crystal & symmetry & system & method & remark & result & expt. \\
\hline
Mn$_3$Si$_2$Te$_6$ & P$\bar{3}$1c, No. 163 & - & HSE06 hybrid DFT & not the ground state & theoretical band gap 0.9 eV & - \\
Rh$_2$Al$_2$Si & P$\bar{3}$m1, No. 164 & lattice fixed to that of Co$_2$Al$_2$Si & r2SCAN meta-GGA & - & mean distance to the nearest neighbour 2.362 Å; mean distance from the Rh site to its 11 nearest neighbours 2.490 Å & - \\
C$_6$H$_6$In$_2$F$_2$O$_4$ & P$\bar{1}$, No. 2 & external pressure of 2 GPa & HSE06+D3 & doubtful & hole mass (harmonic mean over directions) 1.188 m_e & - \\
SiSb4Te7 & P-3m1 & - & optB88-vdW & - & theoretical band gap 0.2 eV & - \\
ZrV2N & P4/nmm & - & PBEsol+SOC & - & theoretical band gap 0.0 eV & - \\
CdZn3Se4 & I-42m & - & MACE-MPA-0 (machine-learned potential) & - & formation energy -0.7 eV per atom & - \\
Pb3RuFe2O9 & P4/mmm & - & vdW-DF-cx & - & density of states within about 0.4 eV of the Fermi level 0.441 states/eV per atom; spin polarisation near the Fermi level -23.24 %; largest spin moment on one atom 2.801 μB & - \\
Cd$_2$Zn$_4$S$_2$TeSe$_3$ & Cm, No. 8 & +2% [001] uniaxial strain & r2SCAN meta-GGA & - & theoretical smallest direct gap 1.193 eV & - \\
TiMoS$_2$Te$_2$ & P$\bar{6}$m2, No. 187 & lattice fixed to that of HfMoS$_2$Te$_2$ & rev-vdW-DF2 & - & density of states within about 0.2 eV of the Fermi level 0.692 states/eV per atom; spin polarisation near the Fermi level 27.92 %; largest spin moment on one atom 0.166 μB; Poisson's ratio (Hill average) 0.235 & - \\
Ta$_2$Pd$_3$Pt$_3$ & Pmmm, No. 47 & - & GGA-PBEsol & - & volume 15 Å³ per atom & - \\
AuCd$_4$ & I4/mmm, No. 139 & - & GGA-PBEsol & doubtful: the cell is unstable against strain in DFT & elastic constant C11 51.88 GPa; elastic constant C12 89.01 GPa; elastic constant C13 63.88 GPa; elastic constant C33 79.06 GPa; elastic constant C44 -18.40 GPa & - \\
ScTiZr$_6$ & P$\bar{6}$m2, No. 187 & - & r2SCAN meta-GGA & - & formation energy 0.0 eV per atom & - \\
PbFBr & - & two-dimensional crystal, lattice fixed to that of PbFI & HSE03 & - & theoretical smallest direct gap 4.201 eV; hole mass (harmonic mean over directions) 0.943 m_e & - \\
Al3N2As & Cmc21 & +1.5% biaxial strain in the (001) plane & r2SCAN meta-GGA & - & electron effective mass 0.34 electron masses & - \\
MnSn$_2$ & I4/mcm, No. 140 & +0.8% [001] uniaxial strain & SevenNet-l3i5 (machine-learned potential) & - & volume 20 Å³ per atom & unstrained MnSn2 (I4/mcm): volume 20.13 Å³/atom (diffraction) \\
NbIrCu$_4$ & F$\bar{4}$3m, No. 216 & - & r2SCAN meta-GGA & - & formation energy -0.2 eV per atom & - \\
Fe$_6$AlGe & P$\bar{6}$m2, No. 187 & FM spin arrangement & GGA-PBEsol & - & elastic constant C13 106.2 GPa; elastic constant C33 351.6 GPa; elastic constant C44 61.03 GPa; largest spin moment on one atom 2.133 μB; Poisson's ratio (Hill average) 0.324; longitudinal speed of sound in a polycrystal 5.956 km/s & - \\
Rh$_2$CoSi & I4/mmm, No. 139 & - & DFT-LDA & - & formation energy -0.4 eV per atom & - \\
TiRu2Ni & P4/mmm & - & rMS-RPBEl & - & volume 13 Å³ per atom & - \\
CO$_2$ & Cmce, No. 64 & - & SOGGA11 & - & electron effective mass 1.90 electron masses & - \\
ScSb3Se6 & R-3m & +0.5% biaxial strain in the (0001) plane & r2SCAN+rVV10 & - & volume 27 Å³ per atom & - \\
Hf$_2$Al & Cmcm, No. 63 & - & HSE06 hybrid DFT & - & bulk modulus 112 GPa & - \\
Rh$_4$NiPtAl$_6$ & P4/mmm, No. 123 & - & PET-OMat-S (machine-learned potential) & - & shear modulus (Hill average) 67.12 GPa; Young's modulus (Hill average) 179.3 GPa; elastic constant C11 262.3 GPa; elastic constant C12 120.2 GPa; elastic constant C13 166.5 GPa; elastic constant C33 207.2 GPa & - \\
Ba$_2$HfO$_4$ & I4/mmm, No. 139 & - & RPA@r2SCAN & - & formation energy -3.4 eV per atom & - \\
CuCo$_5$ & Cmmm, No. 65 & ε$_{biax}$ = +1.5% in the (100) plane & MEAM (force field) & - & energy relative to the unstrained cell 4.337 meV/atom; mean in-plane stress, positive in tension 3.889 GPa & - \\
ordered SnS$_{0.2}$Te$_{0.8}$ & Imm2, No. 44 & external pressure of 2 GPa & GGA-PBEsol & - & lattice constant a 4.315 Å; lattice constant b 30.48 Å; lattice constant c 4.377 Å; density 6.553 g/cm³; mean distance to the nearest neighbour 2.950 Å; shortest distance from S to its first shell of neighbours 2.788 Å & - \\
Cd$_3$HgS$_3$Se & P4/mmm, No. 123 & - & r2SCAN meta-GGA & doubtful: two programs disagree under PBEsol & extinction coefficient at 589 nm 0.287 & - \\
LaRuSbO$_6$ & P312, No. 149 & - & DFT-LDA & - & magnetic moment 0.2 μB per atom & - \\
AuSnBi & C2, No. 5 & - & r2SCAN meta-GGA & - & mean distance from the Bi site to its 4 nearest neighbours 3.018 Å & - \\
InAl$_7$N$_2$P$_6$ & Pmm2, No. 25 & +1.2% [010] uniaxial strain & r2SCAN-L & - & volume 18 Å³ per atom & - \\
AlO & P4$_1$2$_1$2, No. 92 & - & MACE-MPA-0+D3(BJ) (machine-learned potential) & - & elastic constant C44 48.73 GPa; Poisson's ratio (Hill average) 0.341 & - \\
SbVO4 & Cmc21 & on the lattice of SbNbO4 & HSE06 hybrid DFT & - & theoretical band gap 3.3 eV & - \\